Crystal	Symmetry	System	Functional	Remark	Result	expt.
monoclinic MoWSi4 (100)	C2/m, No. 12	11.7 Å thick film	PBEsol	-	surface energy σ 2.7 J m⁻²	-
trigonal HgCd2S2Se (11-20)	P3m1, No. 156	4.3 Å thick film	PBE	-	surface energy σ 0.2 J m⁻²	-
orthorhombic Sn3GeO8	Immm, No. 71	neutral missing tin atom (V(Sn)) (site 1 of 2), calculated in a cell of 24 atoms	PW91	-	computed largest energy gap near the Fermi level 0.605 eV; computed occupied-unoccupied gap 0.000 eV	-
MnP-type PdSi	Pnma	-	PET-OMAD-S (machine-learned potential)	-	V/N 15 Å3/atom	volume = 14.51 Å³/atom (diffraction)
Cu2AlGaS4	I-4	-	r2SCAN	-	computed band gap 1.7 eV	-
Ru3Ga	P63/mmc	-	LDA	doubtful: it includes the strain energy of another functional's geometry	heat of formation 0.1 eV/atom	-
Nb2WMoS8	Cm	sheet, 2 layers	vdW-DF2	-	computed band gap 0.0 eV	-
monoclinic NiPdSi2 (010)	P2_1/m, No. 11	3.4 Å thick film	PBE	-	electronic density of states near the Fermi level (within about 0.2 eV) 0.517 states/eV per atom	-
trigonal AlGaNP (11-20)	P3m1, No. 156	7.1 Å thick film	PBE	-	computed band gap 1.1 eV	-
monoclinic As4P3I3	Cm, No. 8	-	PET-OMat-S+D3(BJ) (machine-learned potential)	-	bulk modulus 29 GPa	-
L12 NbRu3	Pm-3m	(111) surface, 11.2 Å film	PBE	-	average nearest-neighbor distance 2.667 Å; film thickness measured between the outermost atomic centers 8.850 Å; shortest interatomic distance d_min 2.621 Å	-
orthorhombic copper diselenide	Pnnm, No. 58	-	revPBE	-	electronic density of states near the Fermi level (within about 0.2 eV) 0.499 states/eV per atom	-